intermetallic LaHf3 [P-6m2] / r2SCAN / calculated band gap Eg 0.00 eV
SrMg2As2 [P-3m1], +4.5% uniaxial strain along [0001], other dimensions held / PBEsol / calculated band gap Eg 1.21 eV
lead magnesium sulfide Pb4MgS5 [R-3m] / PBEsol / calculated band gap Eg 0.16 eV
InGaSeS [Pm] / HISS / calculated band gap Eg 1.44 eV
sodium bismuth telluride NaBiTe2 [R-3m] / HSE06 / calculated band gap Eg 1.57 eV
wurtzite CdTe [P63mc], +0.75% biaxial strain in the (11-20) plane / PBEsol0 / calculated band gap Eg 1.82 eV; vs experiment: CdTe (P63mc): band gap = 1.47 eV (film, UV-Vis absorption)
Cd3ZnTe3S [Pmm2], +1% strain applied along the [001] axis / DD-RSH-CAM+SOC / calculated band gap Eg 1.36 eV
Ga3AlSeTe5 [Cm] / HISS / calculated band gap Eg 1.50 eV
Pb4CdS3Se2 [I4mm] / HSE06 / calculated band gap Eg 0.77 eV
strontium monoxide (SrO) [F-43m], at the lattice parameters of BaO / PBEsol / calculated band gap Eg 2.05 eV; vs experiment: unstrained SrO (Fm-3m): band gap = 5.7 eV
alpha-cristobalite germanium(IV) oxide / PBEsol0 / calculated band gap Eg 6.13 eV; vs experiment: GeO2 (rutile, P42/mnm): band gap = 4.68 eV
rubidium potassium silver telluride RbKAg2Te2 [C2/m] / HSE06 / calculated band gap Eg 1.29 eV
yttrium scandium indium nitride Y2ScInN4 [Cmmm], at 5 gigapascals / DD-RSH-CAM / calculated band gap Eg 1.91 eV
InGaSSe2 [Cc], -1% (010) biaxial strain / HISS / calculated band gap Eg 2.53 eV
tin ditelluride (SnTe2) [Fdd2], at the lattice parameters of GeTe2 / HSE06 / calculated band gap Eg 0.96 eV
Cd3Zn2S4Se [R3m] / BEEF-vdW / calculated band gap Eg 0.68 eV
intermetallic MgNb2Ni3 [P4/mmm], at the lattice parameters of MgNb2Ir3 / r²SCAN+rVV10 / calculated band gap Eg 0.00 eV
intermetallic Ti3Au2In [P4/mmm] / r2SCAN / calculated band gap Eg 0.00 eV
intermetallic Ir5CuAl4 [P4/mmm] / r2SCAN / calculated band gap Eg 0.00 eV
Sr2TeBr2 [R-3m], +0.75% strain applied along the [0001] axis / GLLB-SC / calculated band gap Eg 5.16 eV
hafnium tin sulfide HfSnS4 [I-4] / LDA (remark: doubtful: it relaxed to a cell whose proportions differ from the given one's by over 8%) / calculated band gap Eg 1.24 eV
Al2STe2 [Imm2] / SCAN+rVV10 / calculated band gap Eg 2.60 eV
strontium calcium hafnium nitride SrCaHf2N4 [P4mm] / HSE06 / calculated band gap Eg 2.68 eV
yttrium copper antimonide YCu5Sb [P4/mmm] / sX-LDA / calculated band gap Eg 0.00 eV
sodium actinium telluride NaAcTe2 [R-3m] / DD-r²SCANH / calculated band gap Eg 2.86 eV
YPd6Zn [P4/mmm] / HSE12s / calculated band gap Eg 0.00 eV
Cu2CdGeSe2S2 [P1] / evGW0@PBEsol / calculated band gap Eg 0.65 eV
Tl4SbBi3 [P-43m], on the lattice of In4SbBi3 / HSE06 / calculated band gap Eg 0.00 eV
Ge2BiSbTe5 [R3m] / HSE06 / calculated band gap Eg 0.41 eV
Y2AgSn [P4/mmm] / r2SCAN / calculated band gap Eg 0.00 eV
Mg2ScSn [P4/mmm], +2.4% biaxial strain in the (001) plane, other dimensions held / PBEsol / calculated band gap Eg 0.00 eV
calcium strontium niobium oxide Ca3SrNb2O9 [P-3m1] / HSE06 / calculated band gap Eg 4.49 eV